Formula, Space group, Case, Functional, Remark, Magnetic moment [μB/atom], experiment
CoCu, #164, "(10-10) facet, 6.5 Å thick film", RPBE, -, 0.85, -
FeCoNi, #44, "(010) facet, 3.5 Å thick film", PBEsol, -, 1.81, -
MnCoPd6, #123, -, r2SCAN, -, 0.99, -
NiFe, -, "thin (001)-oriented layer, approximately 9 Å in thickness, {10-10}-oriented in the parent hexagonal frame, ruthenium in place of the outermost iron", LDA (VWN), -, 1.04, -
dhcp Co, P63/mmc, "(10-10) surface, 8.6 Å film", PBE, -, 1.70, -
CoAl3, #166, "(11-20) facet, 5.6 Å thick film", r2SCAN, -, 0.33, -
Mn3As2, C2/m, -, r2SCAN, -, 2.32, saturation moment per atom = 0.1938 μB (magnetometry)
CuFeOSe, P3m1, "(11-20) surface, 3.5 Å film", PBE, not the ground state, 0.96, -